{"formula": "theta-Al2O3", "case": "Ga_Al–V_O", "xc": "DFT-HSE06", "remark": "Ga_Al–v_O(+2) has rearranged away from the named sites; shallow levels aren't counted", "maximum stable charge [e]": 2}
{"formula": "PdSeO3", "sg": "P21/m", "case": "(001) surface, ending in Se over 2 O, from the bulk band edges", "xc": "DFT-HSE06", "electron affinity (EA) [eV]": 3.54}
{"formula": "NiRe2O8", "sg": "C2/m", "case": "(001) surface, ending in O over Re, from the bulk band edges", "xc": "DFT-HSE06", "electron affinity (EA) [eV]": 4.71}
{"formula": "M-type GdTaO4", "sg": "C2/c", "xc": "DFT-r2SCAN", "atomic volume [A^3/atom]": 12.6, "experiment": "GdTaO4 (P2/c): volume = 12.61 Å³/atom (diffraction)"}
{"formula": "MnP4", "sg": "Cc", "case": "(001) surface, ending in P over P and Mn, from the bulk band edges", "xc": "DFT-r2SCAN", "electron affinity (EA) [eV]": 4.56}
{"formula": "VNb2C2(001) surface", "sg": "#12", "case": "V-terminated, with NbC beneath", "xc": "DFT-r2SCAN", "surface relaxation Δz of the outer V atoms (relative to the slab center, outward positive) [angstrom]": -0.15}
{"formula": "antifluorite Mg2Ge", "sg": "Fm-3m", "case": "interstitial Mg", "xc": "r²SCAN with HSE06 band edges", "remark": "further charges may be stable", "ε(+1/+2) − E_v [eV]": 0.47, "E_c − ε(+1/+2) [eV]": 0.04, "ε(0/+1) − E_v [eV]": 0.50, "E_c − ε(0/+1) [eV]": 0.01}
{"formula": "RuSrO4(101) surface", "sg": "#88", "case": "O-terminated, with O, Ru and O beneath", "xc": "DFT-r2SCAN", "magnetization integrated within the sphere around each topmost Ru atom [μB]": 0.73}
{"formula": "tetragonal Mo5Si3(110) surface", "sg": "#140", "case": "terminated by a half-occupied layer of Si, with 2 Mo beneath", "xc": "DFT-r2SCAN", "surface energy γ [J/m^2]": 2.47}
{"formula": "4H-SiC", "case": "B_Si–Cl_C", "xc": "DFT-HSE06", "ε(+1/+2) − E_v [eV]": 2.25, "E_c − ε(+1/+2) [eV]": 0.89, "ε(0/+1) − E_v [eV]": 2.57, "E_c − ε(0/+1) [eV]": 0.57, "ε(-1/0) − E_v [eV]": 3.06, "E_c − ε(-1/0) [eV]": 0.08}
{"formula": "Ru3HfBa4O12(01-12) surface", "sg": "#166", "case": "BaO-terminated, with BaO2 beneath, from the bulk band edges", "xc": "DFT-HSE06", "electron affinity (EA) [eV]": 2.47}
{"formula": "CoSrKH6", "sg": "#216", "case": "Ba_K", "xc": "DD-RSH-CAM", "ε(0/+1) − E_v [eV]": 5.55, "E_c − ε(0/+1) [eV]": 1.37}
{"formula": "SrLaSbTe", "sg": "R3m", "case": "Sb vacancy", "xc": "r²SCAN+rVV10 with HSE06 band edges", "remark": "further charges may be stable", "number of unpaired electrons (q = +3)": 0.00, "number of unpaired electrons (q = +2)": 1, "number of unpaired electrons (q = +1)": 0.00}
{"formula": "ordered Ga0.25Al0.75As", "sg": "#215", "case": "H_i", "xc": "r²SCAN with HSE06 band edges", "ε(-1/+1) − E_v [eV]": 1.02, "E_c − ε(-1/+1) [eV]": 0.88}
{"formula": "post-perovskite RhCaO3", "case": "V_Rh^0, rhodium-rich environment", "xc": "DFT-r2SCAN", "formation energy before relaxation [eV]": 7.17, "change in total magnetization [μB]": 3}
{"formula": "C-type Y2O3", "case": "Mg_i, Δμ at the growth limit of lowest defect ΔH_f", "xc": "r²SCAN with HSE06 band edges", "defect formation energy E^f for a mid-gap Fermi level [eV]": -0.15}